tetragonal AuNiTaTi (No. 99) was studied in r2SCAN, where its E_form equals -0.34 eV/atom.
Within r2SCAN+rVV10, rhombohedral MgSbSe3 (No. 148) is found to have a median energy of optical excitations of 4.406 eV.
Within PBEsol+D3(BJ), rhombohedral Sr8BaAs6 (No. 148) (remark: doubtful: it includes the strain energy of another functional's geometry) is found to have an E_form of -1.23 eV/atom.
The (010) surface of Ag2SiTe3 (Cmc21) (7.6 Å film) was studied in HSE12s, where its calculated minimum direct band gap equals 1.820 eV.
As measured, Fe3Ga (Fm-3m) has an ordered moment of 2.5 μB (for Fe). Within vdW-DF2, L12 Fe3Ga (Pm-3m) is found to have a D(E) averaged from about 0.4 eV below to about 0.4 eV above EF of 0.749 states/eV per atom, an electron spin polarization in an energy window around EF of -13.35 % and a maximum spin magnetic moment on a single atom of 2.282 μ_B.
Cu substituting for Ir in Ta4Ir (I4/m) (1 in 5) was studied in PET-OMat-S (machine-learned potential), where its ΔE_sub equals 2.04 eV.
monoclinic PbHfCa2O6 (No. 14) was studied in r2SCAN, where its volume equals 13.1 A^3/atom.
Within HSE06, a NiAs-type NbS(10-10) slab (film thickness 16.9 Å) is found to have a WF of 3.97 eV.
The point defect v(P)^{0} (site 5 of 7) in monoclinic AlGa7P7As (No. 8) (supercell of 32 atoms) was studied in r2SCAN (remark: doubtful), where its net spin magnetization integrated over the cell equals 0.111 μ_B and its maximum spin magnetic moment on a single atom equals 0.024 μ_B.
Within PBEsol, P substituting for S in Cs2PdS2 (Immm) (1 in 14) is found to have a ΔE_sub of 1.63 eV.
Within r2SCAN, a cubic CdBa(110) slab (No. 221) (film thickness 14.7 Å) is found to have a surface energy γ of 0.47 J/m2.
Within PBEsol+SOC, the point defect Mn(Ru) in TiSi2-type Al2Ru (doped with 12.5% manganese) is found to have a net spin magnetization integrated over the cell of 0.925 μ_B, a maximum spin magnetic moment on a single atom of 1.192 μ_B and a maximum on-site orbital magnetic moment (absolute value) of 0.086 μ_B.
The point defect Co(Cr) (site 2 of 2) in hexagonal AuCr4GeC2 (No. 187) (sublattice concentration 1/16) was studied in PBEsol, where its D(E) averaged from about 0.4 eV below to about 0.4 eV above EF equals 0.984 states/eV per atom, its electron spin polarization in an energy window around EF equals 1.80 %, its net spin magnetization integrated over the cell equals 3.063 μ_B and its maximum spin magnetic moment on a single atom equals 0.815 μ_B.
Within HSE06, a rhombohedral ZnCd4S4Te(11-20) slab (No. 160) (film thickness 4.1 Å) is found to have an E_vac − E_VBM of 6.46 eV.
The point defect As(O) in rhombohedral FeBiO3 (sublattice concentration 1/18) was studied in HSE06 (remark: doubtful: it includes the strain energy of another functional's geometry), where its ΔE_sub equals 5.39 eV.
Within BEEF-vdW, a neutral Ta-on-Nb antisite in Ta5NbC6 (P-3m1) (48-atom cell) is found to have a D(E) averaged from about 0.4 eV below to about 0.4 eV above EF of 0.305 states/eV per atom.
Measurements on RhGa3 (Cmc21) find a volume of 15.56 Å³/atom (diffraction). RhGa3 (P42/mnm) was studied in PBEsol, where its volume equals 17.1 A^3/atom.
monoclinic Zn2Mg2Se3Te (No. 8) was studied in HSE06, where its E_form equals -1.04 eV/atom.
Within r2SCAN+rVV10, the point defect As(Al)^{0} (site 1 of 2) in triclinic Al2Ga2In3As7 (No. 1) (supercell of 28 atoms) is found to have a calculated HOMO-LUMO energy gap ΔEHL of 0.135 eV.
Within r2SCAN, rhombohedral Cu6Co (No. 166) is found to have a D(E) averaged from about 0.4 eV below to about 0.4 eV above EF of 0.382 states/eV per atom, an electron spin polarization in an energy window around EF of -27.16 % and a maximum spin magnetic moment on a single atom of 1.874 μ_B.
The point defect Ga(Zn) in monoclinic ZnPdLa2 (No. 11) (sublattice concentration 1/8) was studied in r2SCAN, where its D(E) averaged from about 0.4 eV below to about 0.4 eV above EF equals 0.912 states/eV per atom.
Within r2SCAN, the point defect In(Ge) in tetragonal Hf2Ge (No. 140) (sublattice concentration 1/8) is found to have a D(E) averaged from about 0.4 eV below to about 0.4 eV above EF of 0.452 states/eV per atom.
The (110) surface of CsCl-type LaAg (Pm-3m) (13.3 Å film) was studied in WC (remark: doubtful: it includes the strain energy of another functional's geometry), where its surface energy γ equals 0.86 J/m2.
Within HSE06, the (001) surface of tolovkite (IrSbS) (P213) (9.0 Å film) is found to have a surface energy γ of 1.30 J/m2.
tetragonal Sr4Pd4Au4As4Bi3Sb (No. 107) was studied in HSEsol, where its volume equals 22.9 A^3/atom.
tetragonal PtNiCo8Pd2Cu4 (No. 139) was studied in HSE06 (remark: doubtful: it includes the strain energy of another functional's geometry), where its E_form equals -0.12 eV/atom.
The point defect Al(Ga)^{0} in orthorhombic Al3GaN3P (No. 38) (relative to the pure elements, supercell of 64 atoms) was studied in HSE06 (remark: doubtful: it includes the strain energy of another functional's geometry), where its energy of formation equals -1.19 eV.
The point defect v(Sr)^{0} in rhombohedral SnSrF6 (No. 148) (supercell of 32 atoms) was studied in PBEsol, where its net spin magnetization integrated over the cell equals 2 μ_B and its maximum spin magnetic moment on a single atom equals 0.240 μ_B.
The point defect Ag(Cd) (site 1 of 2) in rhombohedral CdBeMg2S4 (No. 160) (sublattice concentration 1/6) was studied in r2SCAN, where its cell parameter a equals 3.876 angstrom, its lattice parameter c equals 77.80 angstrom, its average of the 4 shortest interatomic distances from the doping site equals 2.468 angstrom and its ΔV/V (per-atom volumes) equals -0.562 %.
orthorhombic Ag2V3 (No. 69) was studied in PBEsol, where its D(E) averaged from about 0.4 eV below to about 0.4 eV above EF equals 0.825 states/eV per atom.
Within HSE06, tetragonal Ga2Ru2Sc (No. 127) is found to have a D(E) averaged from about 0.4 eV below to about 0.4 eV above EF of 0.283 states/eV per atom.
Within LDA, the point defect Na(Ba) in trigonal BaSi2 (doped with 16.7% sodium) is found to have a D(E) averaged from about 0.4 eV below to about 0.4 eV above EF of 0.316 states/eV per atom.